Simulation summary

compound  symmetry  case  method  volume [Å³ per atom]  experiment
CsAg3Tl2P2  R-3m  -  r2SCAN+rVV10  25.7  -
CuH  P63mc  -  DFT (r2SCAN)  7.9  volume = 8.36 Å³/atom (diffraction)
Co1 Ni1 S4  P2/m, No. 10  -  DFT (r2SCAN)  15.0  -
Ba1 Be1 Ge2 Te6  P1, No. 1  -  HSEsol  31.5  -
Ag1 Ga1 I4  Pmn2_1, No. 31  -  r2SCAN+rVV10  37.6  -
Ag2 Ba1 S4 Sn1  I222, No. 23  -  r2SCAN+rVV10  24.7  volume = 24.78 Å³/atom (diffraction)
(CNCl)(CCl4)  P21/m  -  r2SCAN+D4  24.6  -
Gd4 N2 O2 Se1  R-3m, No. 166  -  DFT (r2SCAN)  16.9  -
Sr3BiO3I3  P21/m  -  r2SCAN+rVV10  29.1  -
Lu1 Mg1 Pb1  P-62m, No. 189  spin polarisation off  DFT (r2SCAN)  25.2  -
K1 Nb2 O6 Sr1  P4/mmm, No. 123  -  DFT (r2SCAN)  12.9  -
Cs2 K4 S3  P6_322, No. 182  -  DFT (r2SCAN)  31.9  -
C1 Li2 O3  C2/m, No. 12  -  r2SCAN+rVV10  9.9  C1 Li2 O3 (C2/c): volume = 9.74 Å³/atom (diffraction)
F3 Li1 V1  P2_1/c, No. 14  -  r2SCAN+rVV10  10.2  -
F5 Mn1 V1  C2/c, No. 15  -  DFT (r2SCAN)  13.2  -
Ba2 Ca3 Gd2 Te8  P2, No. 3  -  r2SCAN+rVV10  36.1  -
Ga4 Ta1  Im-3m, No. 229  -  DFT (r2SCAN)  21.7  -
Mg11 Ru2 Tb3  P4/mmm, No. 123  -  DFT (r2SCAN)  21.7  -
cubic perovskite CsMgCl3  Pm-3m, No. 221  -  r2SCAN+rVV10  25.6  -
Cu6CrO8Br  Fm-3m  -  DFT (r2SCAN)  11.3  -
F6 Mn1 Pt1 Rb2  I4/mmm, No. 139  -  r2SCAN+U  17.2  -
F4 Fe1 Li2  I4/mmm, No. 139  -  r2SCAN+U  10.3  -
B2 Nb1 Ni2 V1  Pmn2_1, No. 31  -  DFT (r2SCAN)  10.2  -
Ba4 Co2 Gd2 O11  Cm, No. 8  -  DFT (r2SCAN)  16.8  -
Er1 Ir1 Sn1  P-62m, No. 189  -  DFT-PBE  21.0  -
O1 Ti2  P321, No. 150  -  DFT (r2SCAN)  12.1  -
Cu2 Mg1 O4 Zr1  P-3m1, No. 164  -  r2SCANh  13.0  -
Sc4Zr3O12  R3  -  DFT-PBE  11.9  -
ordered Sn0.5Ge0.5Te  Cm, No. 8  -  rev-vdW-DF2  30.0  -
Hf5 O13 Sc2  P1, No. 1  -  DFT (r2SCAN)  11.3  -
Bi5 Na14  I-4, No. 82  -  DFT (r2SCAN)  29.3  -
cubic double perovskite Sr2AlTaO6  -  -  hybrid DFT (HSE06)  11.8  -